Formula  Symmetry  Case  Functional  Volume [Å³ per atom]  observed
hexagonal SnReS<sub>4</sub>  P-6m2  uniaxial [1-100] strain of +1.5%  PBE+D3(BJ)  19.7  -
B1 yttrium arsenide  -  -  optB86b-vdW  24.3  volume = 24.21 Å³/atom (diffraction)
LaZnSbS  P4/nmm  -4.5% biaxial strain in the (100) plane  r2SCAN meta-GGA  24.8  -
Ga4NPSb2  R3m  -  PET-OMat-S (machine-learned potential)  22.8  -
cubic Cs<sub>2</sub>PdAuF<sub>6</sub>  Fm-3m  -  DFT (PBE)  18.3  -
ferroelectric orthorhombic zirconia  -  -0.5% biaxial strain parallel to (001)  PET-OMAD-S (machine-learned potential)  11.1  unstrained ZrO2 (Pca21): volume = 11.28 Å³/atom (diffraction)
zinc blende gallium phosphide  F-43m  -  DFT-LDA  19.6  volume = 20.24 Å³/atom (diffraction)
InVP2Br2  P-6m2  -  PBE+D3(BJ)  22.8  -
Rb3CrCl6  I4/mmm  -  DFT (PBEsol)  32.8  -
hexagonal lithium aluminate (LiAlO<sub>2</sub>)  P6<sub>3</sub>/mmc  -  DFT (PBE)  10.0  LiAlO2 (P41212): volume = 10.52 Å³/atom (diffraction)
orthorhombic CoAu<sub>2</sub>Ag  Pmm2  +1.5% biaxial strain parallel to (001)  DFT (PBE)  16.6  -
cubic Mg<sub>2</sub>Co<sub>2</sub>OF<sub>6</sub>  Fd-3m  -  PBE+U  11.5  -